Relaxed structures from a DFT study of Cr on Zr's site in PbZrO3 (Pbam)

They can include metastable forms and reference structures, such as a clean host or a free molecule. Learned potentials proposed many of the starting structures, and made any amorphous part.

A periodic cell (CrO48Pb16Zr15, charge +2), relaxed in r2SCAN with forces of up to 0.24 eV/Å left:
80
Lattice="-5.9157 0 8.2202 5.9157 0 8.2202 0 11.8259 0" pbc="T T T"
O 0.418 3.228 1.767
O -0.168 8.972 1.771
Cr 1.328 4.638 2.138
O 0.127 5.804 2.139
O 0.097 0.16 2.348
O 1.49 4.274 3.842
Pb 1.134 1.469 4.106
O -1.313 1.874 4.085
Pb -1.833 4.419 4.059
O -1.618 7.707 4.104
O 1.314 9.993 4.111
Pb 1.78 7.478 4.244
Pb -1.167 10.285 4.284
O 0.086 0.067 5.745
O -2.911 5.852 5.842
O 2.95 5.878 5.811
O 0.114 6.024 6.027
O -2.813 11.703 6.026
O 3.038 11.78 6.018
Zr -1.527 1.5 6.159
Zr 4.413 1.496 6.17
Zr -4.469 4.422 6.223
Zr 1.44 4.464 6.192
Zr -1.429 7.334 6.186
Zr -4.363 10.379 6.164
Zr 1.551 10.402 6.184
O 0.176 2.85 6.315
O 3.097 3.078 6.271
O -3.239 8.634 6.325
O 2.686 8.665 6.329
O -0.294 9.096 6.312
O -2.843 3.012 6.461
O -1.148 1.141 8.211
Pb 1.209 1.556 8.191
Pb 4.185 4.338 8.235
O 1.741 4.685 8.201
O 4.151 7.025 8.206
O -1.788 7.072 8.222
Pb 1.74 7.405 8.174
Pb -1.244 10.314 8.223
Pb 4.755 10.266 8.182
O -4.708 10.659 8.207
O 1.148 10.672 8.212
O 4.745 1.333 8.261
Pb -4.676 1.611 8.288
Pb -4.2 7.413 8.265
Pb -1.839 4.391 8.373
O -4.201 4.732 8.355
O 2.829 8.771 9.968
O -0.129 8.901 10.002
O 0.271 2.747 10.093
O 3.222 3.123 10.098
O -3.148 8.698 10.055
O -2.718 3.078 10.169
Zr -1.523 1.412 10.277
Zr 4.297 1.367 10.297
Zr 1.417 4.463 10.299
Zr -1.42 7.412 10.269
Zr 4.367 7.476 10.27
Zr -4.385 10.349 10.282
Zr 1.485 10.33 10.295
O 2.888 0.017 10.4
O -3.134 5.732 10.425
O -0.158 5.762 10.402
O -2.929 11.78 10.432
O 2.978 5.89 10.571
O -0.023 11.755 10.674
Pb -1.803 4.314 12.148
Pb 1.152 1.509 12.283
O -1.253 1.854 12.335
O -1.683 7.627 12.302
O 1.353 9.948 12.332
O 1.633 4.09 12.356
Pb -1.17 10.379 12.44
Pb 1.749 7.381 12.532
O 0.019 11.82 14.032
O 0.104 5.976 14.258
Zr -1.419 7.304 14.37
O 0.182 2.838 14.644
O -0.248 9.009 14.576

A periodic cell (CrO48Pb16Zr15, charge +2, atomic moments summing to 1.8 μB), relaxed in r2SCAN with forces of up to 0.15 eV/Å left:
80
Lattice="-5.9157 0 8.2202 5.9157 0 8.2202 0 11.8259 0" pbc="T T T"
O 0.461 3.212 1.809
O -0.156 8.982 1.784
Zr -1.455 7.401 2.056
Cr 1.337 4.621 2.177
O 0.052 5.845 2.222
O 0.085 0.146 2.361
O 1.498 4.275 3.974
Pb -1.774 4.429 3.989
Pb 1.155 1.474 4.109
O -1.318 1.873 4.101
O -1.619 7.726 4.108
O 1.305 9.995 4.101
Pb 1.74 7.416 4.271
Pb -1.157 10.264 4.255
O 0.078 0.07 5.759
O -2.926 5.87 5.786
O 2.967 5.879 5.833
O 3.031 11.778 6.009
O 0.1 6.035 6.051
O -2.862 11.768 6.057
Zr -1.51 1.506 6.171
Zr 4.409 1.487 6.166
Zr 1.414 4.461 6.157
Zr -1.449 7.34 6.174
Zr -4.355 10.37 6.171
Zr 1.553 10.384 6.182
O 3.116 3.08 6.268
O 2.69 8.663 6.319
O -0.29 9.088 6.318
O 0.171 2.85 6.372
O -3.208 8.656 6.367
O -2.782 3.088 6.584
O -1.125 1.094 8.212
Pb 1.236 1.556 8.177
Pb 4.181 4.341 8.217
O 1.769 4.686 8.202
O -1.831 6.897 8.218
O 4.17 7.044 8.209
Pb 1.758 7.391 8.22
Pb 4.741 10.248 8.206
Pb -1.23 10.331 8.217
O -4.721 10.676 8.212
O 1.163 10.66 8.213
O 4.752 1.338 8.257
Pb -4.67 1.594 8.254
O -4.238 4.816 8.277
Pb -4.279 7.399 8.257
Pb -2.022 4.481 8.414
O -3.11 8.714 10.002
O 2.854 8.761 9.996
O -0.114 8.864 9.995
O 0.288 2.712 10.075
O -2.693 3.123 10.071
O 3.253 3.149 10.101
Zr -1.482 1.395 10.265
Zr 4.306 1.379 10.298
Zr 1.401 4.442 10.27
O -0.174 5.737 10.336
Zr -1.438 7.403 10.283
Zr -4.369 10.35 10.276
Zr 1.519 10.302 10.287
O 2.889 0.03 10.394
O -2.943 11.819 10.418
O -3.152 5.733 10.453
O 2.932 5.925 10.588
O -0.031 11.734 10.665
Pb -1.852 4.345 12.236
Pb 1.165 1.507 12.284
O -1.282 1.843 12.316
O 1.639 4.069 12.329
O -1.671 7.601 12.294
O 1.363 9.96 12.332
Pb -1.165 10.379 12.447
Pb 1.781 7.399 12.451
O 0.013 11.816 14.016
O 0.074 5.966 14.225
Zr 1.428 4.449 14.381
Zr -1.427 7.328 14.371
O 0.212 2.816 14.597
O -0.244 9.024 14.582

A periodic cell (CrO48Pb16Zr15, atomic moments summing to 1.8 μB), relaxed in r2SCAN:
80
Lattice="-5.9157 0 8.2202 5.9157 0 8.2202 0 11.8259 0" pbc="T T T"
O -0.159 8.953 1.786
O 0.328 3.016 1.886
Zr -1.395 7.337 2.047
Cr 1.392 4.51 2.063
O 0.099 5.822 2.154
O 0.025 0.042 2.405
O 1.523 4.213 4.032
Pb 1.148 1.629 4.061
O -1.309 1.86 4.101
Pb -1.793 4.417 4.093
Pb 1.759 7.264 4.057
O -1.609 7.694 4.099
O 1.319 9.966 4.107
Pb -1.118 10.352 4.171
O 0.01 0.003 5.794
O -2.959 5.895 5.837
O 2.922 5.935 5.807
O 0.012 5.938 6.036
O -2.923 11.8 5.992
Zr 1.412 4.459 6.134
O 3.002 11.805 6.063
Zr -1.529 1.476 6.165
Zr 4.394 1.477 6.176
Zr -1.424 7.37 6.174
Zr -4.367 10.366 6.176
Zr 1.553 10.369 6.152
O 3.138 3.097 6.311
O 0.203 2.804 6.356
O -2.79 3.069 6.425
O -3.175 8.7 6.351
O -0.208 9.022 6.386
O 2.785 8.752 6.452
O -1.183 1.167 8.225
O 4.766 1.284 8.246
Pb 1.198 1.552 8.206
Pb 4.173 4.366 8.219
O 1.78 4.71 8.207
O 4.159 7.022 8.217
O -1.796 7.061 8.217
Pb 1.772 7.438 8.217
Pb -1.195 10.306 8.216
Pb 4.731 10.254 8.203
O -4.714 10.645 8.215
O 1.175 10.677 8.223
Pb -4.665 1.731 8.282
O -4.251 4.664 8.294
Pb -4.193 7.386 8.252
Pb -1.869 4.405 8.352
O -3.154 8.701 10.04
O 2.827 8.738 10.031
O -0.158 8.949 10.01
O 0.189 2.809 10.051
O 3.187 3.108 10.082
O -2.842 3.087 10.153
Zr 4.357 1.428 10.285
Zr -1.538 1.456 10.288
Zr 1.416 4.45 10.278
Zr -1.423 7.388 10.265
Zr 1.54 10.339 10.278
Zr -4.371 10.357 10.276
O 2.944 0.019 10.404
O -0.052 5.866 10.38
O -2.928 11.793 10.415
O -3.069 5.804 10.517
O 2.975 5.904 10.61
O -0.012 11.8 10.648
Pb -1.914 4.367 12.219
O -1.306 1.821 12.332
O 1.633 4.097 12.335
O -1.681 7.663 12.3
O 1.324 9.976 12.321
Pb 1.155 1.494 12.354
Pb 1.834 7.405 12.377
Pb -1.151 10.382 12.369
O -0.002 11.811 13.992
O 0.015 5.935 14.271
Zr 1.424 4.463 14.401
Zr -1.441 7.36 14.359
O 0.214 2.801 14.586
O -0.215 9.009 14.59

A periodic cell (CrO48Pb16Zr15, charge -2, atomic moments summing to 3.5 μB), relaxed in r2SCAN with forces of up to 0.15 eV/Å left:
80
Lattice="-5.9157 0 8.2202 5.9157 0 8.2202 0 11.8259 0" pbc="T T T"
O -0.192 9.03 1.784
O 0.228 2.784 1.914
Cr 1.421 4.441 2.066
Zr -1.444 7.404 2.062
O -0.021 6.052 2.25
O -0.014 11.818 2.408
Pb 1.177 1.684 3.917
Pb -1.749 4.5 4.047
Pb 1.656 7.191 3.986
O -1.322 1.826 4.108
O 1.631 4.103 4.141
O -1.657 7.776 4.12
O 1.298 9.979 4.107
Pb -1.139 10.418 4.098
O -2.955 5.897 5.755
O 2.893 5.971 5.836
O -0.05 11.758 5.837
O -2.962 0.001 5.998
O -0.032 5.896 5.971
O 2.984 11.817 6.042
Zr 1.542 10.376 6.128
Zr -1.513 1.463 6.152
Zr 4.385 1.48 6.169
Zr 1.423 4.454 6.175
Zr -1.446 7.379 6.184
Zr -4.359 10.344 6.2
O -3.154 8.715 6.344
O 0.192 2.806 6.412
O -2.78 3.054 6.399
O 3.15 3.093 6.403
O -0.15 8.956 6.446
O 2.819 8.798 6.484
O -1.155 1.116 8.219
O 4.746 1.2 8.219
Pb 1.244 1.547 8.185
Pb 4.191 4.419 8.245
O -4.156 4.685 8.191
O 1.801 4.748 8.233
O 4.139 7.021 8.215
O -1.796 7.051 8.217
Pb 1.757 7.476 8.177
Pb -1.18 10.281 8.185
Pb 4.705 10.287 8.194
O -4.716 10.694 8.217
O 1.165 10.711 8.22
Pb -4.67 1.684 8.297
Pb -1.832 4.349 8.289
Pb -4.222 7.214 8.425
O 0.252 2.765 10.033
O 2.76 8.768 9.975
O -0.176 8.977 10.006
O -2.657 3.061 10.108
O 3.18 3.123 10.053
O -3.146 8.733 10.055
Zr -1.485 1.407 10.271
Zr 4.386 1.478 10.261
Zr 1.415 4.446 10.281
Zr -1.429 7.384 10.284
Zr -4.377 10.352 10.271
Zr 1.537 10.37 10.275
O -2.961 0.001 10.42
O 2.95 0.018 10.414
O -0.067 5.85 10.39
O -3.065 5.945 10.537
O 2.937 5.923 10.651
O 0.005 11.788 10.693
Pb -1.916 4.335 12.147
O -1.309 1.838 12.336
O 1.628 4.056 12.314
O -1.597 7.697 12.317
O 1.333 9.972 12.33
Pb 1.188 1.486 12.39
Pb 1.808 7.425 12.403
Pb -1.13 10.343 12.395
O -0.011 11.802 13.99
O 0.018 5.936 14.283
Zr 1.427 4.451 14.366
Zr -1.452 7.36 14.352
O 0.212 2.793 14.589
O -0.213 9.022 14.596

A periodic cell (CrO48Pb16Zr15, charge -4, atomic moments summing to 3.4 μB), relaxed in r2SCAN with forces of up to 0.19 eV/Å left:
80
Lattice="-5.9157 0 8.2202 5.9157 0 8.2202 0 11.8259 0" pbc="T T T"
O -0.137 9.017 1.84
Cr 1.21 4.332 2.009
Zr -1.42 7.388 2.053
O 0.243 2.513 2.185
O 0.055 5.992 2.18
O -0.121 11.743 2.488
Pb 1.292 1.385 3.909
Pb -1.784 4.45 3.997
O 1.604 4.388 4.027
Pb 1.488 6.947 3.999
O -1.712 1.802 4.137
O -1.447 7.738 4.089
O 1.304 10.037 4.121
Pb -1.137 10.347 4.121
O -2.873 5.894 5.678
O 3.004 5.962 5.799
O -0.047 11.823 5.776
O 0.079 5.984 5.959
O 2.955 0.016 6.073
Zr -1.54 1.467 6.146
Zr 4.395 1.485 6.144
Zr 1.545 10.358 6.146
O -2.974 11.82 6.111
O 0.154 2.828 6.223
Zr 1.41 4.405 6.152
Zr -1.415 7.412 6.157
O -3.124 8.714 6.208
Zr -4.364 10.34 6.218
O 3.11 3.108 6.274
Zr -4.433 4.435 6.275
O -0.116 9.002 6.435
O 2.859 8.819 6.49
O -2.84 3.056 6.552
O -1.125 1.166 8.217
O 4.697 1.403 8.217
Pb 1.229 1.469 8.184
Pb 4.254 4.405 8.175
O 1.659 4.704 8.2
O 4.234 7.049 8.21
O -1.608 7.214 8.217
Pb 1.755 7.488 8.23
Pb 4.739 10.26 8.227
O -4.681 10.65 8.247
O 1.186 10.82 8.185
Pb -4.705 1.742 8.308
O -5.13 4.068 8.279
Pb -1.907 4.534 8.306
Pb -1.173 10.278 8.283
Pb -4.076 6.833 8.431
O 0.08 8.892 9.793
O 2.887 8.843 9.942
O -2.79 3.103 10.076
O 3.227 3.207 10.056
O 0.28 2.706 10.219
O -2.794 9.03 10.203
O 2.85 0.076 10.291
Zr -1.543 1.445 10.254
Zr 4.348 1.478 10.31
Zr 1.419 4.447 10.25
Zr -1.323 7.475 10.332
Zr -4.352 10.286 10.266
Zr 1.526 10.369 10.298
O -3.164 0.178 10.42
O 0.066 5.926 10.497
O -0.2 11.622 10.516
O 2.95 5.95 10.608
O -2.858 6.113 10.576
Pb -1.96 4.397 12.098
O -1.43 1.692 12.289
O 1.728 4.074 12.347
O 1.269 10.03 12.323
Pb 1.204 1.65 12.396
O -1.241 7.811 12.357
Pb -1.177 10.402 12.441
Pb 1.703 7.327 12.482
O -0.048 11.787 14.097
O 0.207 2.772 14.274
O 0.185 6.042 14.302
Zr -1.414 7.382 14.366
O -0.195 9.053 14.668

A periodic cell (CrO48Pb16Zr15, charge -3, atomic moments summing to 4 μB), relaxed in r2SCAN with forces of up to 0.13 eV/Å left:
80
Lattice="-5.9157 0 8.2202 5.9157 0 8.2202 0 11.8259 0" pbc="T T T"
O -0.287 9.14 1.838
O 0.209 2.7 2.09
Cr 1.321 4.36 2.091
Zr -1.475 7.44 2.057
O 0.168 6.3 2.182
O -0.01 0.002 2.486
Pb 1.647 7.217 3.896
Pb 1.157 1.569 4.021
Pb -1.787 4.433 4.012
O -1.481 1.815 4.141
O 1.633 4.207 4.091
O -1.624 7.759 4.102
O 1.301 9.971 4.11
Pb -1.152 10.385 4.106
O -0.005 -0.001 5.772
O -2.913 5.888 5.777
O 2.962 5.921 5.931
O 0.018 5.937 5.997
Zr 4.404 1.486 6.148
Zr 1.439 4.454 6.141
Zr 1.541 10.376 6.124
O -2.922 11.793 6.082
O 2.984 11.816 6.053
Zr -1.525 1.473 6.174
Zr -4.459 4.447 6.214
Zr -1.421 7.387 6.174
O -3.175 8.692 6.24
Zr -4.361 10.36 6.211
O 0.205 2.793 6.309
O 3.122 3.067 6.383
O -0.169 9.023 6.385
O -2.804 3.054 6.506
O 2.824 8.8 6.486
Pb 1.779 7.456 8.136
O -1.096 1.095 8.22
O 4.743 1.302 8.219
Pb 1.251 1.55 8.18
Pb 4.196 4.407 8.204
O 1.738 4.696 8.229
O 4.193 7.055 8.211
O -1.609 7.267 8.219
Pb -1.182 10.242 8.19
Pb 4.694 10.286 8.158
O -4.722 10.626 8.224
O 1.142 10.721 8.204
Pb -4.664 1.86 8.308
O -4.776 4.308 8.278
Pb -1.782 4.482 8.286
Pb -4.221 7.028 8.511
O 2.761 8.78 9.921
O -2.6 3.083 10.046
O -0.172 9.016 10.04
O 3.187 3.122 10.066
O -3.202 8.673 10.136
O 0.313 2.714 10.179
Zr -1.499 1.38 10.256
Zr 4.39 1.47 10.279
Zr 1.427 4.45 10.272
Zr -1.39 7.404 10.296
Zr -4.405 10.336 10.26
Zr 1.527 10.373 10.276
O -0.042 5.856 10.418
O -2.989 11.821 10.395
O 2.956 11.823 10.361
O -2.992 5.93 10.459
O 3.019 5.874 10.576
O -0.01 11.775 10.676
Pb -1.914 4.324 12.058
Pb 1.175 1.576 12.335
O -1.39 1.785 12.306
O 1.714 4.082 12.339
O -1.551 7.686 12.33
O 1.341 9.984 12.325
Pb -1.116 10.34 12.419
Pb 1.772 7.456 12.541
O -0.021 11.781 14.012
O 0.115 5.997 14.258
O 0.216 2.77 14.385
Zr -1.433 7.342 14.352
O -0.221 9.034 14.554

A periodic cell (CrO48Pb16Zr15, charge -1, atomic moments summing to 2.7 μB), relaxed in r2SCAN with forces of up to 0.15 eV/Å left:
80
Lattice="-5.9157 0 8.2202 5.9157 0 8.2202 0 11.8259 0" pbc="T T T"
O -0.138 8.942 1.767
O 0.231 2.849 1.906
Cr 1.477 4.438 2.062
Zr -1.36 7.306 2.055
O 0.057 5.86 2.175
O -0.026 11.81 2.406
Pb 1.142 1.678 3.951
Pb -1.76 4.435 4.05
Pb 1.727 7.203 4.016
O -1.332 1.846 4.107
O 1.569 4.178 4.057
O -1.608 7.702 4.104
O 1.315 9.966 4.109
Pb -1.121 10.392 4.154
O -2.952 5.89 5.825
O 2.931 5.93 5.793
O -0.026 11.795 5.826
O 0.006 5.92 6.024
O -2.935 11.805 5.983
O 3.002 11.799 6.046
Zr 1.548 10.372 6.142
Zr -1.524 1.474 6.158
Zr 4.387 1.478 6.168
Zr 1.423 4.451 6.154
Zr -1.42 7.367 6.178
Zr -4.371 10.365 6.189
O 3.137 3.095 6.335
O -3.169 8.704 6.341
O 0.192 2.815 6.372
O -2.793 3.065 6.414
O -0.188 8.996 6.417
O 2.797 8.765 6.481
O -1.189 1.17 8.228
O 4.731 1.232 8.224
Pb 1.197 1.549 8.203
Pb 4.204 4.388 8.244
O 1.783 4.725 8.214
O -1.787 7.047 8.217
O 4.154 7.006 8.217
Pb 1.777 7.468 8.239
Pb -1.177 10.293 8.213
Pb 4.718 10.255 8.227
O -4.715 10.663 8.216
O 1.177 10.699 8.222
Pb -4.686 1.727 8.296
Pb -1.849 4.394 8.298
O -4.218 4.647 8.276
Pb -4.189 7.345 8.304
O 0.177 2.817 10.043
O -3.131 8.736 10.03
O 2.823 8.762 10.016
O -0.155 8.963 10.006
O -2.835 3.091 10.146
O 3.156 3.114 10.075
Zr -1.535 1.452 10.288
Zr 4.377 1.469 10.265
Zr 1.411 4.457 10.279
Zr -1.428 7.385 10.277
Zr -4.381 10.356 10.279
Zr 1.551 10.355 10.277
O -2.97 0.009 10.422
O 2.928 0.039 10.414
O -0.046 5.875 10.393
O -3.035 5.882 10.535
O 2.959 5.91 10.617
O -0.025 11.806 10.647
Pb -1.888 4.404 12.234
O -1.317 1.839 12.327
O 1.623 4.086 12.331
O -1.646 7.699 12.311
O 1.326 9.977 12.322
Pb 1.154 1.487 12.354
Pb 1.845 7.419 12.387
Pb -1.135 10.373 12.379
O 0.001 11.818 13.983
O 0.018 5.939 14.274
Zr 1.427 4.46 14.39
Zr -1.447 7.367 14.361
O 0.195 2.815 14.592
O -0.217 9.018 14.596

A periodic cell (CrO48Pb16Zr15, charge +1, atomic moments summing to 0.9 μB), relaxed in r2SCAN with forces of up to 0.24 eV/Å left:
80
Lattice="-5.9157 0 8.2202 5.9157 0 8.2202 0 11.8259 0" pbc="T T T"
O -0.131 8.91 1.765
O 0.346 3.01 1.935
Cr 1.299 4.594 2.072
O 0.101 5.732 2.13
O 0.029 0.048 2.371
O 1.534 4.223 3.925
Pb 1.145 1.62 3.97
Pb -1.829 4.416 4.019
O -1.328 1.853 4.094
O -1.638 7.671 4.102
O 1.331 9.956 4.112
Pb 1.788 7.462 4.219
Pb -1.145 10.375 4.268
O 0.065 0.036 5.778
O 2.989 5.848 5.842
O -2.91 5.83 5.881
O 0.121 6.039 6.036
O -2.802 11.699 6
Zr 1.421 4.456 6.111
O 3.092 11.722 6.053
Zr -1.517 1.505 6.164
Zr 4.411 1.493 6.165
Zr -1.428 7.344 6.176
Zr -4.353 10.402 6.166
Zr 1.55 10.413 6.165
O 0.153 2.855 6.334
O 3.065 3.035 6.303
O -3.25 8.629 6.316
O 2.674 8.642 6.318
O -0.279 9.073 6.327
O -2.874 2.993 6.457
Pb 1.712 7.403 8.148
O -1.146 1.126 8.213
O 4.74 1.3 8.245
Pb 1.212 1.579 8.169
Pb 4.134 4.367 8.191
O 1.733 4.689 8.182
O 4.147 7.024 8.208
O -1.777 7.102 8.215
Pb -1.216 10.315 8.214
Pb 4.775 10.304 8.193
O -4.679 10.565 8.209
O 1.167 10.654 8.21
Pb -4.654 1.786 8.31
Pb -4.195 7.49 8.271
Pb -1.859 4.435 8.415
O -4.292 4.531 8.399
O 2.836 8.773 9.972
O -0.124 8.904 10.013
O 0.251 2.758 10.078
O 3.187 3.114 10.093
O -3.145 8.697 10.064
O -2.752 3.035 10.156
Zr -1.519 1.408 10.276
Zr 4.332 1.407 10.273
Zr 1.411 4.469 10.264
Zr -1.427 7.411 10.266
Zr 4.357 7.479 10.265
Zr 1.504 10.347 10.289
Zr -4.383 10.366 10.292
O 2.907 0.033 10.395
O -3.088 5.72 10.411
O -0.144 5.781 10.357
O -2.933 11.782 10.425
O 2.983 5.872 10.557
O -0.005 11.756 10.667
Pb -1.886 4.376 12.136
Pb 1.148 1.518 12.278
O -1.272 1.806 12.33
O 1.624 4.105 12.344
O -1.671 7.612 12.307
O 1.366 9.939 12.328
Pb 1.755 7.415 12.548
Pb -1.166 10.378 12.45
O 0.042 11.817 14.018
O 0.116 5.995 14.289
Zr 1.442 4.431 14.396
Zr -1.424 7.318 14.381
O 0.158 2.85 14.61
O -0.258 9.024 14.556

A periodic cell (CrO48Pb16Zr15, charge +1, atomic moments summing to 0.9 μB), relaxed in r2SCAN with forces of up to 0.17 eV/Å left:
80
Lattice="-5.9157 0 8.2202 5.9157 0 8.2202 0 11.8259 0" pbc="T T T"
O 0.422 3.204 1.812
O -0.161 8.98 1.774
Cr 1.366 4.596 2.131
Zr -1.439 7.39 2.063
O 0.095 5.861 2.179
O 0.093 0.147 2.355
O 1.491 4.303 3.97
Pb -1.797 4.427 4.017
Pb 1.137 1.485 4.103
O -1.302 1.865 4.085
O -1.606 7.713 4.108
O 1.307 9.983 4.109
Pb 1.762 7.427 4.234
Pb -1.159 10.273 4.281
O 0.087 0.067 5.761
O -2.896 5.848 5.812
O 2.974 5.873 5.851
O -2.821 11.705 6.027
O 3.046 11.764 6.022
Zr 1.413 4.464 6.135
O 0.113 6.049 6.072
Zr -1.53 1.499 6.157
Zr 4.409 1.491 6.174
Zr -1.442 7.346 6.198
Zr -4.366 10.371 6.175
Zr 1.549 10.389 6.178
O 3.089 3.06 6.279
O -3.24 8.64 6.304
O 2.688 8.666 6.334
O -0.302 9.104 6.317
O 0.157 2.852 6.354
O -2.862 2.992 6.457
O -1.162 1.133 8.213
Pb 1.201 1.576 8.183
Pb 4.164 4.356 8.22
O 1.759 4.681 8.2
O -1.812 7.067 8.226
O 4.168 7.054 8.205
Pb 1.769 7.399 8.212
Pb 4.742 10.242 8.205
Pb -1.23 10.322 8.235
O -4.709 10.659 8.211
O 1.16 10.657 8.213
O 4.752 1.323 8.258
Pb -4.678 1.637 8.259
O -4.228 4.761 8.281
Pb -4.233 7.373 8.277
Pb -1.878 4.407 8.372
O 2.854 8.756 10
O -0.13 8.904 10.01
O 0.25 2.752 10.081
O 3.22 3.114 10.093
O -3.152 8.696 10.069
O -2.769 3.071 10.171
Zr -1.531 1.422 10.276
Zr 4.31 1.372 10.292
Zr 1.407 4.464 10.283
Zr -1.426 7.408 10.267
Zr 1.517 10.304 10.285
Zr -4.378 10.35 10.284
O 2.904 0.011 10.4
O -3.113 5.721 10.428
O -0.133 5.79 10.372
O -2.92 11.776 10.43
O 2.976 5.896 10.563
O -0.016 11.761 10.655
Pb -1.872 4.329 12.194
Pb 1.147 1.516 12.275
O -1.273 1.833 12.331
O 1.634 4.09 12.329
O -1.685 7.618 12.298
O 1.347 9.962 12.329
Pb -1.155 10.386 12.426
Pb 1.777 7.4 12.495
O 0.031 0.005 14.02
O 0.11 6.001 14.229
Zr 1.443 4.44 14.416
Zr -1.419 7.323 14.362
O 0.173 2.843 14.62
O -0.258 9.034 14.573

A periodic cell (CrO48Pb16Zr15, charge -2, atomic moments summing to 3.4 μB), relaxed in r2SCAN with forces of up to 0.22 eV/Å left:
80
Lattice="-5.9157 0 8.2202 5.9157 0 8.2202 0 11.8259 0" pbc="T T T"
O -0.275 9.111 1.835
O 0.236 2.751 1.918
Cr 1.428 4.391 2.072
O 0.186 6.298 2.147
Zr -1.48 7.411 2.065
O 0.016 0.005 2.455
Pb 1.151 1.644 3.924
Pb 1.642 7.224 3.876
O -1.345 1.816 4.12
O 1.575 4.14 4.095
Pb -1.777 4.468 4.123
O -1.618 7.723 4.128
O 1.281 9.958 4.115
Pb -1.155 10.399 4.057
O -2.929 5.858 5.802
O -0.052 11.75 5.85
O 2.974 5.88 5.918
O -2.966 0.004 6.024
O -0.027 5.881 6.02
O 2.994 11.784 6.047
Zr 1.426 4.452 6.135
Zr 1.536 10.358 6.121
Zr -1.507 1.452 6.166
Zr 4.389 1.454 6.162
Zr -1.438 7.366 6.211
Zr -4.358 10.338 6.205
O -3.134 8.716 6.254
O 0.185 2.808 6.407
O 3.11 3.032 6.426
O -2.786 3.052 6.425
O 2.829 8.783 6.48
O -0.121 8.925 6.488
Pb 1.749 7.454 8.149
O -1.155 1.111 8.229
O 4.758 1.151 8.222
Pb 1.248 1.572 8.185
Pb 4.152 4.409 8.195
O 1.776 4.726 8.229
O -1.785 7.085 8.233
O 4.163 7.052 8.222
Pb -1.172 10.276 8.165
Pb 4.679 10.282 8.171
O -4.712 10.656 8.226
O 1.171 10.696 8.22
Pb -4.688 1.654 8.29
Pb -1.821 4.345 8.311
O -4.201 4.655 8.254
Pb -4.32 7.134 8.468
O 3.148 3.064 10.018
O 2.742 8.746 9.989
O -0.203 9 10.013
O 0.259 2.776 10.065
O -2.612 3.055 10.125
O -3.231 8.643 10.17
Zr -1.485 1.379 10.277
Zr 4.4 1.481 10.26
Zr 1.443 4.44 10.287
Zr -1.415 7.366 10.275
Zr -4.4 10.339 10.273
Zr 1.533 10.362 10.271
O -0.036 5.845 10.394
O -2.965 11.802 10.421
O 2.991 11.798 10.425
O -2.985 5.885 10.539
O 3.03 5.851 10.635
O 0.036 11.802 10.699
Pb -1.903 4.37 12.099
O -1.3 1.812 12.346
O 1.657 4.056 12.343
O -1.526 7.673 12.323
O 1.325 9.954 12.328
Pb 1.179 1.452 12.356
Pb -1.115 10.292 12.413
Pb 1.804 7.442 12.491
O 0.012 11.8 14.001
O 0.07 5.957 14.314
Zr -1.452 7.337 14.349
Zr 1.426 4.434 14.401
O 0.184 2.806 14.614
O -0.212 9.023 14.565

A periodic cell (CrO48Pb16Zr15, charge -3, atomic moments summing to 4 μB), relaxed in r2SCAN with forces of up to 0.12 eV/Å left:
80
Lattice="-5.9157 0 8.2202 5.9157 0 8.2202 0 11.8259 0" pbc="T T T"
O -0.239 9.089 1.804
O 0.263 2.715 1.887
Zr -1.47 7.484 2.051
O 0.072 6.24 2.448
O 0.01 11.806 2.441
Pb -1.297 4.515 3.567
Pb 1.215 1.633 3.856
Pb 1.639 7.235 3.953
O -1.271 1.822 4.097
O 1.485 4.153 4.066
O -1.724 7.805 4.133
O 1.327 9.997 4.107
Pb -1.148 10.465 4.11
O 2.967 5.918 5.763
O -3.011 5.962 5.887
O 0.01 11.811 5.856
O 0.079 6.003 6.042
O 3.073 11.735 6.032
O -2.905 11.816 5.984
Zr -1.491 1.52 6.135
Zr 4.388 1.504 6.141
Zr 1.465 4.451 6.138
Zr 1.564 10.374 6.13
Zr -1.432 7.361 6.151
Zr -4.34 10.37 6.178
O 3.006 2.965 6.294
O -0.155 8.977 6.432
O 0.124 2.896 6.491
O -2.872 3 6.486
O -3.121 8.767 6.462
O 2.817 8.755 6.485
Pb 1.707 7.42 8.145
Pb -1.19 10.305 8.122
O -1.182 1.104 8.21
O 4.72 1.147 8.211
Pb 1.254 1.605 8.171
Pb -4.666 1.661 8.217
O 1.846 4.773 8.216
O 4.173 6.998 8.237
O -1.782 7.061 8.216
Pb -4.174 7.29 8.217
Pb 4.7 10.347 8.153
O -4.721 10.695 8.216
O 1.203 10.691 8.213
Pb -1.82 4.367 8.291
Pb 4.328 4.535 8.313
O -4.205 4.721 8.267
O 0.178 2.838 9.932
O 2.73 8.734 9.978
O -0.194 9.021 10.001
O 2.999 2.932 10.089
O -2.631 3.072 10.134
O -3.17 8.712 10.066
Zr -1.475 1.411 10.249
Zr 4.372 1.447 10.241
Cr -4.445 4.441 10.262
Zr 1.431 4.435 10.279
O -0.058 5.866 10.347
Zr -1.435 7.394 10.272
Zr -4.376 10.356 10.267
Zr 1.529 10.355 10.258
O -2.955 0.002 10.43
O 3.048 11.721 10.46
O -2.969 5.937 10.623
O 0.088 0.034 10.675
O 2.911 5.949 10.681
Pb -1.842 4.402 12.121
Pb 1.196 1.492 12.348
O -1.238 1.831 12.323
O 1.386 4.097 12.329
O -1.476 7.744 12.321
O 1.339 9.961 12.334
Pb 1.779 7.319 12.373
Pb -1.101 10.313 12.409
O 0.049 0.016 14.007
O 0.047 5.967 14.337
Zr -1.443 7.353 14.34
Zr 1.466 4.449 14.354
O -0.208 9.043 14.592
O 0.15 2.843 14.686
